{"compound": "gallium arsenide", "space_group": "R-3m", "method": "DFT-LDA", "mean atomic volume [Å³ per atom]": 22.4, "experiment": "GaAs (F-43m): volume 22.59 Å³/atom (diffraction)"}
{"compound": "CaTl2Si2", "space_group": "P4mm", "system": "-1% biaxial strain in the (110) plane", "method": "revPBE+D3(BJ)", "mean atomic volume [Å³ per atom]": 28.2}
{"compound": "half-Heusler AuMgSn", "space_group": "F-43m", "method": "DFT (PBEsol)", "mean atomic volume [Å³ per atom]": 22.0, "experiment": "volume 21.95 Å³/atom (diffraction)"}
{"compound": "AuIn3Ni2", "space_group": "Cmmm", "method": "r2SCAN meta-GGA", "mean atomic volume [Å³ per atom]": 18.7}